Calculated properties

W$_2$CrN$_3$ (space group #187); DFT-PBEsol (remark: not the ground state); magnetic moment: 0.29 μ_B/atom
Eu$_2$STe (space group #166); PET-OMat-S (machine-learned potential); Voigt–Reuss–Hill shear modulus: 28.62 GPa; VRH Young's modulus: 69.89 GPa; stiffness matrix element C11: 76.98 GPa; stiffness matrix element C12: 18.22 GPa; stiffness matrix element C13: 29.36 GPa; stiffness matrix element C33: 68.23 GPa
Sc$_3$AlN$_4$ (space group #215), +1.5% [110] uniaxial strain; DFT-PBEsol (remark: without LO-TO splitting); maximum zone-center phonon frequency (no LO-TO splitting): 627 cm-1
HfSnS$_2$Se$_2$ (space group #156), -1.2% isotropic strain within the (0001) plane; PBE0; calculated band-gap energy: 1.89 eV
Li$_2$TaNbO$_6$ (space group #146), +2.4% isotropic strain within the (0001) plane; DFT-PBE; V/N: 11.2 Å3/atom
lithium indium oxide (LiInO$_2$) (space group #123), P4mm symmetry prior to optimization; DFT-r2SCAN; V/N: 10.2 Å3/atom
sphalerite-type cadmium selenide, +2% isotropic strain within the (001) plane; r2SCAN+rVV10; hole effective mass (harmonic mean over directions): 0.211 m0; ΔE vs. the undeformed cell: 2.612 meV per atom; average of the two in-plane principal stresses (tension taken as positive): 0.739 GPa [experiment: unstrained CdSe (P63mc): hole mass 0.6 m_e (density-of-states)]
Ba$_3$WS$_6$ (space group #225), pressurized to 3 GPa; B3LYP; calculated direct band gap: 1.167 eV
ZrSeS (space group #74); DFT-PBEsol; V/N: 23.9 Å3/atom
wurtzite indium arsenide; DFT (LDA); B$_0$: 60 GPa [experiment: InAs (4-coordinated, F-43m): bulk modulus 59.2 GPa]
germanium (Ge) (space group #96); DFT-PBE; Voigt–Reuss–Hill shear modulus: 42.46 GPa; VRH Young's modulus: 100.2 GPa; ν (Hill average): 0.179; H$_V$ (empirical estimate): 6.412 GPa; isotropic aggregate V$_P$: 4.414 km s⁻¹ [experiment: Ge (Fd-3m): shear modulus 54.5 GPa (isotropic aggregate from single-crystal elastic data), Young's modulus 132 GPa, Poisson's ratio 0.28, microindentation hardness 800 kgf/mm² (single crystal), longitudinal speed of sound 5400 m/s, or 5.4 km/s]
Si7Ge (space group P-43m); GW (G0W0 from PBE); calculated direct band gap: 0.891 eV
Ba2ZrHfO6 (space group P4/mmm); vdW-DF-C09; electron band mass: 0.48 m0
YSeH (space group P-6m2), +1.5% biaxial strain in the (0001) plane; revPBE; hole effective mass (harmonic mean over directions): 0.223 m0; ΔE vs. the undeformed cell: 3.961 meV per atom; average of the two in-plane principal stresses (tension taken as positive): 2.772 GPa
MgZn$_4$S$_4$Se (space group #160), ε$_{biax}$ = +2.4% in the (0001) plane, all other strains zero; DFT-PBEsol; average nearest-neighbor distance ⟨d$_{NN}$⟩: 2.373 Å; shortest S–neighbor distance in the first coordination shell: 2.336 Å; distance from S to its farthest first-shell neighbor: 2.479 Å
MgGa$_2$GeN$_4$ (space group #82), +3% isotropic strain within the (110) plane; PBEsol+D3(BJ); calculated direct band gap: 1.408 eV
Nb2InC MAX phase (space group P63/mmc); DFT-PBE; lattice constant a: 3.190 Å; unit-cell parameter c: 14.49 Å; mass density: 8.133 g cm⁻³; average nearest-neighbor distance ⟨d$_{NN}$⟩: 2.406 Å [experiment: a = 3.172, c = 14.37 Å (powder), density 8.3 g/cm³]
Zr$_3$O (space group #182), +0.5% isotropic strain within the (10$\bar{1}$0) plane; DFT-PBEsol (remark: doubtful: the average over energy may be far from the value at the Fermi level itself, and can even change the other way); density of electronic states g(E) within roughly 0.2 eV on either side of the Fermi level: 0.713 states/eV per atom
Ga4Al4NP7 (space group Cm), +2.4% shear strain between [001] and [010]; DFT-PBE; average nearest-neighbor distance ⟨d$_{NN}$⟩: 2.258 Å; shortest P–neighbor distance in the first coordination shell: 2.339 Å; distance from P to its farthest first-shell neighbor: 2.473 Å
Pb3ZrSn2O9 (space group Cm), on the lattice of Pb3ZrTi2O9; DFT-PBEsol; average nearest-neighbor distance ⟨d$_{NN}$⟩: 2.089 Å; average Sn-site bond length (first coordination sphere): 2.009 Å
Tl2As2SnS6 (space group P-3), -1.2% biaxial strain in the (0001) plane; GLLB-SC; calculated band-gap energy: 2.14 eV [experiment: unstrained Tl2As2SnS6 (P-3): band gap 1.68 eV (powder, diffuse reflectance)]
Ga$_6$P$_5$As (space group #156); PBE+D3; V/N: 21.3 Å3/atom
LiCaGaAs2 (space group P3m1), -3.6% biaxial strain in the (0001) plane, other dimensions held; SevenNet-l3i5+D3(BJ) (machine-learned potential); softest optical mode frequency at q = 0 (negative if unstable): 86.76 cm-1
PbSnSTe (space group #38); rev-vdW-DF2; electron band mass: 0.13 m0